Q: What does r2SCAN give for La₂AuZnSi₂ (space group P6̄m2)?
A: The mean atomic volume is 23.2 Å³/atom.

Q: What does PBEsol give for CoSb2-type IrN₂ (uniaxial strain ε = +1.5% along [100])?
A: The mean atomic volume is 9.1 Å³/atom.

Q: What does r2SCAN give for L12 Pt₃In (space group Pm3̄m) (under biaxial strain of +1.6% in the (111) plane)?
A: The mean atomic volume is 16.4 Å³/atom.
In the lab, unstrained Pt3In (Pm-3m) shows a volume of 15.86 Å³/atom (diffraction).

Task: estimate the r2SCAN result for RbCaSbI₆ (space group P312).
Answer: mean atomic volume 48.7 Å³/atom

Q: What does HSE03 give for W₄Pd (space group Fmmm)?
A: The mean atomic volume is 15.6 Å³/atom.

Task: estimate the MACE-MPA-0+D3(BJ) (machine-learned potential) result for WSTe (space group R3m) (at 4.5 GPa).
Answer: mean atomic volume 19.6 Å³/atom

Q: What does PET-OMat-S (machine-learned potential) give for Ca3YLu2Co6 (space group Cmmm)?
A: The mean atomic volume is 19.0 Å³/atom.

Task: estimate the LDA result for Al₂B₃N₅ (space group I4̄m2) (at 2 GPa).
Answer: mean atomic volume 7.4 Å³/atom